First-principles data

AlIn₅P₄As₂ (P3m1, #156); rVV10; atomic volume 27 A^3/atom
MgCd3Te4 (I-42m), -1.5% biaxial strain in the (110) plane; PBEsol; atomic volume 33 A^3/atom
CMn₂ (P3̄m1, #164); MS0; atomic volume 10 A^3/atom
TiCr₂NiSe₆ (R3, #146); r2SCAN; atomic volume 20 A^3/atom
C₄H₄N₆S₂ (C2/c, #15), at 8 GPa; vdW-DF2; atomic volume 10 A^3/atom [lab value: C4H4N6S2 (C2/c) at ambient pressure: volume 11.82 Å³/atom (293 K, diffraction)]
AgNbO3 (C2/m); TM; atomic volume 13 A^3/atom [lab value: AgNbO3 (Pbcm): volume 12.15 Å³/atom (292 K, diffraction)]
C₇H₈O₂Te (P1̄, #2); HSE06+D3; atomic volume 11 A^3/atom
CuCl2 (P21/c); r2SCAN+rVV10; atomic volume 21 A^3/atom [lab value: CuCl2 (C2/m): volume 21.92 Å³/atom (diffraction)]
AgC₂N₃ (Pnma, #62), at 2 GPa; r2SCAN; atomic volume 13 A^3/atom [lab value: AgC2N3 (Pnma) at ambient pressure: volume 14.53 Å³/atom (diffraction)]
Sn₃Ag₂Ni₂ (Amm2, #38); PET-OMat-S (machine-learned potential); atomic volume 20 A^3/atom
C6H12Cl2HgN4Se3 (P-1); r2SCAN+D3(BJ); atomic volume 13 A^3/atom
LaKBr₄ (P4/mmm, #123); LDA+SOC; atomic volume 31 A^3/atom